Calculated properties

## AgAu₁₁In₄Pd₂₀Ti₄ (space group P2/m, no. 10)
r2SCAN results
modulus of elasticity in shear: 45 GPa
modulus of elasticity: 123 GPa

## YNHCl (space group R-3m)
r2SCAN+D4 results
modulus of elasticity in shear: 15 GPa
modulus of elasticity: 38 GPa

## NbNiO₃ (space group P1̄, no. 2)
r2SCAN+rVV10 results
modulus of elasticity in shear: 82 GPa
modulus of elasticity: 215 GPa

## Hf3Si3As2Te (space group Pnma)
r2SCAN results
modulus of elasticity in shear: 85 GPa
modulus of elasticity: 206 GPa

## PdPt17S36 (space group P2/m)
r2SCAN+rVV10 results
modulus of elasticity in shear: 35 GPa
modulus of elasticity: 85 GPa

## Cd₈Hg₂LiRuS₁₂ (space group P1, no. 1)
r2SCAN+rVV10 results
modulus of elasticity in shear: 14 GPa
modulus of elasticity: 39 GPa

## thallium niobate (space group P2₁/c, no. 14)
r2SCAN+rVV10 results
modulus of elasticity in shear: 29 GPa
modulus of elasticity: 73 GPa

## lithium tetraselenophosphate (space group Pmn2₁, no. 31)
r2SCAN results
modulus of elasticity in shear: 11 GPa
modulus of elasticity: 30 GPa

## As₂Sr₆Te₅Yb₂ (space group R3̄m, no. 166)
r2SCAN+rVV10 results
modulus of elasticity in shear: 23 GPa
modulus of elasticity: 58 GPa

## alpha-AuTi
r2SCAN results
modulus of elasticity in shear: 68 GPa
modulus of elasticity: 179 GPa

## Cr₇O₃₂OsPb₈ (space group P1, no. 1)
r2SCAN results
modulus of elasticity in shear: 21 GPa
modulus of elasticity: 56 GPa

## AlGaMgN₂O (space group Cmc2₁, no. 36)
r2SCAN results
modulus of elasticity in shear: 86 GPa
modulus of elasticity: 218 GPa

## C₅Sc₂Zr₃ (space group R3̄m, no. 166)
r2SCAN results
modulus of elasticity in shear: 128 GPa
modulus of elasticity: 316 GPa

## BaLaOs₂SSnZr₃ (space group P4/nmm, no. 129)
PBEsol results
modulus of elasticity in shear: 43 GPa
modulus of elasticity: 110 GPa

## CuHfKS₃ (space group Cmcm, no. 63)
r2SCAN+rVV10 results
modulus of elasticity in shear: 32 GPa
modulus of elasticity: 79 GPa

## Cs2PdAu2 (space group Cmce)
r2SCAN+rVV10 results
modulus of elasticity in shear: 17 GPa
modulus of elasticity: 44 GPa

## Ac₂AlFeO₆ (space group Fm3̄m, no. 225)
r2SCAN+U results
modulus of elasticity in shear: 117 GPa
modulus of elasticity: 292 GPa

## Ba₃O₄Si (space group I4/mcm, no. 140)
r2SCAN results
modulus of elasticity in shear: 32 GPa
modulus of elasticity: 82 GPa

## Ga₂GeS (space group I4̄2d, no. 122)
r2SCAN+rVV10 results
modulus of elasticity in shear: 39 GPa
modulus of elasticity: 97 GPa

## AlCTi₃ (space group Pm3̄m, no. 221)
r2SCAN results
modulus of elasticity in shear: 109 GPa
modulus of elasticity: 266 GPa
measured: shear modulus 83.4 GPa (powder), Young's modulus 208.9 GPa (powder)

## Ca7Bi2S10 (space group P-1)
r2SCAN results
modulus of elasticity in shear: 35 GPa
modulus of elasticity: 87 GPa

## CsAlO2 (space group Fd-3m)
r2SCAN results
modulus of elasticity in shear: 53 GPa
modulus of elasticity: 135 GPa

## scandium oxyhydroxide (space group I4/m, no. 87)
r2SCAN+rVV10 results
modulus of elasticity in shear: 23 GPa
modulus of elasticity: 64 GPa

## κ-Mo₄O₃Zr₉
r2SCAN results
modulus of elasticity in shear: 72 GPa
modulus of elasticity: 190 GPa